* Bi3Te2Se (#164): PBE+D3(BJ) K0 40 GPa
* SnSrTi2O6 (Amm2): MACE-MPA-0 (machine-learned potential) K0 70 GPa
* Rb3Cl2Br (#164): PET-OMat-S (machine-learned potential) K0 15 GPa
* Hg3Zn5S8 (P3m1): Stillinger-Weber (force field) K0 87 GPa
* Mg3ZnO4 (#123): r2SCAN K0 176 GPa
* Au (gold) (#225): LAK K0 101 GPa; vs lab value: bulk modulus 171.7 GPa (cubic, 298 K, adiabatic)
* Sc3AlN4 (#123): SevenNet-0 (machine-learned potential) K0 218 GPa
* Pb3C2Ge (#44): PET-OMat-S (machine-learned potential) K0 60 GPa
* TiMo (#221): SevenNet-0 (machine-learned potential) K0 193 GPa
* SnSi6C4Ge3 (#160): MACE-MPA-0 (machine-learned potential) K0 95 GPa
* Al3Ni (#221): PBE K0 112 GPa
* MgNiF4 (#65): PET-OMat-S (machine-learned potential) K0 99 GPa
* PbSi5 (P3m1): PBEsol K0 71 GPa
* TiNbAl6 (C2/m): PET-MAD-S 1.6 (machine-learned potential) K0 110 GPa
* Ca2LaRuO6 (#148), same cell size and shape as Ba2LaRuO6: PBEsol K0 71 GPa
* PbSi5C6 (P3m1): GFN1-xTB (tight binding) K0 184 GPa
* InAl2P3 (#156), same cell size and shape as InAl2As3: PET-OMAD-S (machine-learned potential) K0 47 GPa
* Nb3TiO8 (#12): MACE-MPA-0 (machine-learned potential) K0 213 GPa
* Ag6ZnSi (#25): PET-OMat-S (machine-learned potential) K0 86 GPa
* Zn2InScO5 (#194): SevenNet-l3i5 (machine-learned potential) K0 138 GPa
* GeSiO4 (#20): PBE K0 20 GPa
* rock-salt indium nitride (#225): rSCAN K0 187 GPa; vs lab value: bulk modulus 170 GPa (rocksalt)
* Sr6GaN5 (P63/mcm): PBE K0 60 GPa
* AlFeO3 (#161): MACE-MPA-0 (machine-learned potential) (remark: not the ground state) K0 188 GPa
* AuI (gold(I) iodide) (#138): rev-vdW-DF2 K0 16 GPa; vs lab value: bulk modulus 18.1 GPa (295 K, synchrotron powder XRD in a diamond-anvil cell to 3.3 GPa)
* KLaSn2O6 (#123): SevenNet-l3i5 (machine-learned potential) K0 147 GPa
* BeZnS2 (P-6m2): MACE-MPA-0 (machine-learned potential) K0 70 GPa
* Cu8S5Se3 (#156): PET-OMat-S (machine-learned potential) K0 79 GPa
* WTiSi2 (#26): MACE-MPA-0 (machine-learned potential) (remark: doubtful: it relaxed to a cell whose proportions differ from the given one's by over 8%) K0 178 GPa
* Mg2PCl (#160): PBEsol K0 33 GPa
* AlSb (Pa-3): PBEsol K0 54 GPa; vs lab value: AlSb (zincblende, F-43m): bulk modulus 58.2 GPa
* CoPdNi2Ge4 (#6): SevenNet-0 (machine-learned potential) K0 134 GPa